First-principles data

With DFT (PBEsol), we obtain for CrB-type VB [No. 63] a ΔE$_f$ of -0.91 eV/atom. Measurements on it find a formation enthalpy of -138.49 kJ/mol, or -0.71768 eV/atom (298 K).

Calculations on ZrTiTe$_4$ [No. 12] with rev-vdW-DF2 yield a ΔE$_f$ of -0.79 eV/atom.

With DFT-LDA, we obtain for rock salt KBr a ΔE$_f$ of -2.08 eV/atom. As measured, KBr (Fm-3m) has a formation enthalpy of -393.8 kJ/mol (B1, 298.15 K).

Calculations on Mg2Ag3In [P-3m1] with OFR2 (remark: doubtful: it includes the strain energy of another functional's geometry) yield a ΔE$_f$ of -0.17 eV/atom.

With SCAN, we obtain for D019 Ti3Sn [P63/mmc] a ΔE$_f$ of -0.36 eV/atom.

Calculations on ZrNbC [No. 164] ((2,2) superlattice) with SCAN+rVV10 yield a ΔE$_f$ of -0.63 eV/atom.

Calculations on Ag$_4$Au$_2$InSn [No. 156] ((1,1) superlattice) with DFT-LDA yield a ΔE$_f$ of 0.04 eV/atom.

Calculations on Ru2Co2Cu2AlGa [P4mm] (2 + 2 superlattice) with DFT (PBEsol) yield a ΔE$_f$ of -0.01 eV/atom.

Calculations on Ag4Si2TeSSe4 [Pmc21] ((2,2) superlattice) with HSE06 hybrid DFT yield a ΔE$_f$ of -0.33 eV/atom.

Calculations on V3Mo3Sn2 [R-3] (2 + 2 superlattice) with PET-MAD-S 1.6 (machine-learned potential) yield a ΔE$_f$ of -0.07 eV/atom.

Calculations on Heusler Co2MnSi [Fm-3m] with PET-OMat-S (machine-learned potential) yield a ΔE$_f$ of -0.45 eV/atom. Measurements on it find a formation enthalpy of -169 kJ/mol (at 298 K, by direct synthesis calorimetry).

Calculations on Ba$_4$ZnCd [No. 129] ((2,2) superlattice) with r2SCAN meta-GGA yield a ΔE$_f$ of -0.20 eV/atom.

Calculations on Ba$_2$Sr$_2$Pt$_2$AuZn [No. 187] ((2,2) superlattice) with r2SCAN+SOC (remark: doubtful: it includes the strain energy of another functional's geometry) yield a ΔE$_f$ of -0.63 eV/atom.

Calculations on CuPtCo2O4 [P2/m] (1 + 1 superlattice) with WC (remark: doubtful: it includes the strain energy of another functional's geometry) yield a ΔE$_f$ of -0.89 eV/atom.

With MS2, we obtain for V$_2$CSn MAX phase [No. 194] (remark: doubtful: it includes the strain energy of another functional's geometry) a ΔE$_f$ of -0.38 eV/atom.

Calculations on ZrTiNi$_4$ [No. 65] with DFT (PBEsol) yield a ΔE$_f$ of -0.38 eV/atom.

With OFR2, we obtain for MgTaPt$_2$ [No. 123] a ΔE$_f$ of -0.75 eV/atom.

With DFT (PBEsol), we obtain for TiCdMg$_2$ [No. 123] a ΔE$_f$ of 0.04 eV/atom.

Calculations on RuIrNi$_4$Al$_2$C [No. 99] ((1,1) superlattice) with TPSS (remark: doubtful: it includes the strain energy of another functional's geometry) yield a ΔE$_f$ of -0.31 eV/atom.

With PET-OMat-S (machine-learned potential), we obtain for Pd$_2$Ga$_3$ [No. 164] a ΔE$_f$ of -0.52 eV/atom.

With DFT-LDA, we obtain for MnRhCoAl [No. 216] a ΔE$_f$ of -0.41 eV/atom.

With RPA@r2SCAN, we obtain for B2 RhAl a ΔE$_f$ of -1.10 eV/atom. Measurements on it find a formation enthalpy of -212.7 kJ/mol (powder, direct synthesis calorimetry).

Calculations on LiCuSiS$_3$ [No. 1] ((1,1) superlattice) with DFT (PBEsol) yield a ΔE$_f$ of -0.77 eV/atom.

With RPA@r2SCAN, we obtain for KNbO3 [Pm-3m] a ΔE$_f$ of -2.68 eV/atom. Measurements on KNbO3 (orthorhombic perovskite, Amm2) find a formation enthalpy of -1336 kJ/mol, or -2.769 eV/atom (powder, 298 K, oxide melt solution calorimetry with thermochemical cycle).

Calculations on Ru$_3$P$_2$ [No. 164] with DFT-LDA yield a ΔE$_f$ of -0.55 eV/atom.

With r2SCAN+D3(BJ), we obtain for Cs$_2$LuScTe$_4$ [No. 166] ((2,2) superlattice) a ΔE$_f$ of -1.53 eV/atom.

With OFR2, we obtain for MoPt2-type WPt$_2$ (remark: doubtful: it includes the strain energy of another functional's geometry) a ΔE$_f$ of -0.35 eV/atom.

With optB88-vdW, we obtain for HfZrGe$_2$ [No. 26] ((2,2) superlattice) (remark: doubtful: it includes the strain energy of another functional's geometry) a ΔE$_f$ of -0.65 eV/atom.

Calculations on CV$_2$ [No. 164] with rev-vdW-DF2 (remark: doubtful: it includes the strain energy of another functional's geometry) yield a ΔE$_f$ of -0.52 eV/atom. Experiment gives CV2 (phase not stated) a formation enthalpy of -0.5096 eV/atom (298 K).

Calculations on VIrNiSi$_3$ [No. 160] with HSE06 hybrid DFT yield a ΔE$_f$ of -0.52 eV/atom.

With SevenNet-l3i5 (machine-learned potential), we obtain for TaNb2In [P2/m] (1 + 1 superlattice) a ΔE$_f$ of 0.32 eV/atom.

With RPA@r2SCAN, we obtain for NbGeO$_4$ [No. 65] ((1,1) superlattice) a ΔE$_f$ of -2.24 eV/atom.